Calculated properties

Q: What does MACE-MPA-0 (machine-learned potential) give for Sr2SnTiO6 (P4/mmm, tetragonal)?
A: The atomic volume is 13 A^3/atom.

Q: What does rVV10 give for cobalt thiogallate (P-3m1, trigonal)?
A: The c13 is 18.30 GPa, the c33 is 62.29 GPa, the c44 is 11.18 GPa, the maximum local spin moment is 0.924 Bohr magnetons and the VRH Poisson's ratio is 0.296.

Task: estimate the AM05 result for BaMg2LaFe (P4/mmm, tetragonal).
Answer: formation energy per atom 0.1 eV per atom

Task: estimate the HSE06 hybrid DFT result for cesium niobate (P4mm, tetragonal).
Answer: computed direct band gap 3.930 eV

Task: estimate the rev-vdW-DF2 result for V2Sn3S2Se8 (P3m1, trigonal) (same cell size and shape as Ta2Sn3S2Se8).
Answer: net spin moment 0.1 μB per atom

Task: estimate the HSE03 result for Mg3PtAu2 (P4/mmm, tetragonal).
Answer: average DOS within approximately ±0.2 eV of the Fermi level 0.268 states/eV per atom

Task: estimate the r2SCAN meta-GGA result for Pd5SnPb (P4/mmm).
Answer: average DOS within approximately ±0.2 eV of the Fermi level 0.242 states/eV per atom

Q: What does DFT (PBEsol) give for Ta2O5 (C2/m) (at 12 GPa)?
A: The atomic volume is 13 A^3/atom.
When Ta2O5 (Pmmm) at ambient pressure is measured, the volume is 12.73 Å³/atom (diffraction).

Q: What does r2SCAN meta-GGA give for InGaPAs (Cm, monoclinic)?
A: The computed direct band gap is 0.547 eV.

Q: What does HSE06 hybrid DFT give for Ag6SeO6 (R-3)?
A: The computed direct band gap is 1.468 eV.

Q: What does HSE06 hybrid DFT give for FeCuNi3 (Imm2) (remark: doubtful: it includes the strain energy of another functional's geometry)?
A: The formation energy per atom is -0.1 eV per atom.

Q: What does DFT (PBEsol) give for aluminum tetraoxycarbide (Cmc21, orthorhombic) (biaxial ε∥ = -1%, (001) plane)?
A: The computed direct band gap is 3.958 eV.

Task: estimate the r2SCAN meta-GGA result for Cs2ZrClBr5 (I4mm, tetragonal) (remark: doubtful).
Answer: CBM effective mass 1.75 m_e

Q: What does PET-OMat-S (machine-learned potential) give for NpN (P63mc)?
A: The Debye temperature derived from elastic moduli is 251.9 K.

Task: estimate the rev-vdW-DF2 result for MgCuO2 (I4mm, tetragonal) (same cell size and shape as MgSnO2).
Answer: average DOS within approximately ±0.2 eV of the Fermi level 0.195 states/eV per atom, average Fermi velocity 6.074 10⁵ m/s, c11 190.9 GPa, c12 121.3 GPa, c13 -3.01 GPa and c33 -3.84 GPa

Q: What does r2SCAN meta-GGA give for Ga4PAsSb2 (Amm2)?
A: The atomic volume is 25 A^3/atom.